compound  space group  case  theory  remark  result  experiment
In$_2$SiGeO$_7$  Cm  +0.8% strain applied along the [001] axis  DFT (PBEsol)  -  calculated band gap 2.4 eV  -
KBiO2  R-3m  -  DFT (PBE)  -  E$_f$ -1.3 eV per atom  -
corundum V2O3  R-3c  -  DFT (PBEsol)  -  magnetic moment 0.4 μB per atom  -
fcc platinum  -  -  DFT (PBE)  -  second-order elastic constant C$_{44}$ 68.55 GPa  C44 76.5 GPa (fcc)
zinc silicate phase II  -  -  DFT (PBEsol)  -  lattice constant a 7.033 Å; length of lattice vector c 6.437 Å; mass per unit volume 4.648 g/cm^3; mean nearest-neighbour distance 1.737 Å  a = 7.007, c = 6.464 Å (diffraction structure refinement); Zn2SiO4 (willemite, R-3): density 4 g/cm³ (specific gravity of mineral)
LaAsAl$_2$O$_6$  R32  -  MACE-MPA-0 (machine-learned potential)  -  cell volume per atom 11 A^3/atom  -
Sr$_2$PbSnO$_6$  I4/m  -  PBE0  -  calculated smallest valence-to-conduction band gap at the same k-point 2.732 eV  -
LiCaCu$_4$  Cmmm  +1% (100) biaxial strain  DFT (PBE)  -  longest Cu–neighbour distance in the first coordination sphere 3.052 Å; strain perpendicular to the (100) plane -0.735 %  -
Pd$_3$Ni$_5$Si$_8$  Pm  -3% (010) biaxial strain  MACE-MPA-0 (machine-learned potential)  -  strain energy per atom 9.759 meV per atom; average in-plane stress (σ$_{xx}$ + σ$_{yy}$)/2 (tensile > 0) -3.737 GPa  -
willemite-II silicon nitride  -  -4.5% (110) biaxial strain  GLLB-SC  doubtful  m$_e$* 0.62 m_e  Si3N4 (amorphous): electron mass 0.5 m_e (film, approximate value)
Ru3Ni  P-6m2  -  WC  without LO-TO splitting  highest optical phonon frequency at Γ 277 cm-1  -
SnSi2O6  C2  +1.5% uniaxial strain along [100]  DFT (PBEsol)  -  lattice constant a 9.339 Å; unit cell dimension b 4.852 Å; length of lattice vector c 5.650 Å; mass per unit volume 3.514 g/cm^3; mean nearest-neighbour distance 1.660 Å; shortest center-to-vertex distance in the O coordination polyhedron 1.621 Å  -
SiO2  Cmcm  -  Tersoff (force field)  -  cell volume per atom 19 A^3/atom  SiO2 (P3121): volume 12.58 Å³/atom (diffraction)
MoNbAl$_4$  P2  at a pressure of 10 GPa  DFT (PBE)  -  cell volume per atom 15 A^3/atom  -
MgZn$_2$S$_3$  Pmn2$_1$  lattice fixed to that of MgCd$_2$S$_3$  HSE06@PBE  -  calculated band gap 2.8 eV  -
PdNb$_2$S$_3$Se$_3$  -  atomically thin sheet, biaxial strain ε$_∥$ = +2.4%  PET-OMat-S (machine-learned potential)  -  strain energy per atom 10.98 meV per atom; mean in-plane stress (σ$_{xx}$ + σ$_{yy}$)/2 (negative in compression) 2.068 N/m  -
AlTiNbO$_6$  P4$_2$nm  -  DFT (PBEsol)  -  directionally averaged hole effective mass (harmonic mean) 1.929 m_e  -
ScGaAl$_2$N$_4$  Cm  -  DFT (PBE)  without LO-TO splitting  highest optical phonon frequency at Γ 695 cm-1  -
wurtzite mercury telluride  -  -0.75% (11$\bar{2}$0) biaxial strain  Stillinger-Weber (force field)  -  cell volume per atom 33 A^3/atom  unstrained HgTe (F-43m): volume 34.01 Å³/atom (diffraction)
Ga$_5$SbP$_2$As$_4$  R3  -  DFT (PBEsol)  -  electronic DOS in a window of about ±0.4 eV centered on the Fermi energy 0.194 states/eV per atom  -
SnGeBi$_2$Te$_5$  P1  P1-type order, 44% pairs of dissimilar atoms  DFT (PBE)  -  cell volume per atom 36 A^3/atom  -
h-boron nitride  P6$_3$/mmc  -0.75% strain applied along the [1$\bar{1}$00] axis  GFN1-xTB (tight binding)  doubtful  directionally averaged hole effective mass (harmonic mean) 1.245 m_e  -
BaAl$_2$HfO$_6$  R32  -  DFT (PBEsol)  -  directionally averaged hole effective mass (harmonic mean) 1.048 m_e  -
BaCrSb2  I4/mmm  -  r2SCAN meta-GGA  -  electronic DOS in a window of about ±0.2 eV centered on the Fermi energy 0.656 states/eV per atom; maximum site-projected spin moment 3.655 μB  -
Ga$_3$P$_2$As  Imm2  -  HSE06@PBE  -  calculated smallest valence-to-conduction band gap at the same k-point 1.851 eV  -
ZrHfCN  R3m  -  MACE-MPA-0 (machine-learned potential)  -  cell volume per atom 12 A^3/atom  -
ruthenium(IV) oxide  Pa$\bar{3}$  -  MACE-MPA-0 (machine-learned potential)  -  cell volume per atom 10 A^3/atom  RuO2 (P42/mnm): volume 10.46 Å³/atom (diffraction)
GeSi$_3$O$_8$  P3  -2% (11$\bar{2}$0) biaxial strain  PBE0@PBE  -  calculated band gap 7.4 eV  -
TaCo$_2$Al  P4/mmm  -  SevenNet-l3i5 (machine-learned potential)  doubtful: it relaxed to a cell whose proportions differ from the given one's by over 8%  E$_f$ -0.4 eV per atom  -
ZrSnTe$_4$  -  atomically thin sheet, biaxial strain ε$_∥$ = +1.6%  DFT (PBEsol)  -  strain energy per atom 4.118 meV per atom; mean in-plane stress (σ$_{xx}$ + σ$_{yy}$)/2 (negative in compression) 0.862 N/m  -
Ga$_2$SeS  -  atomically thin sheet  r2SCAN meta-GGA  doubtful  ionization potential (IP) 5.7 eV  -
Rb4Si2GeCS2  Cm  +0.8% uniaxial strain along [100]  DFT (PBE)  -  longest Si–neighbour distance in the first coordination sphere 1.816 Å; mean ε$_{trans}$ -0.151 %  -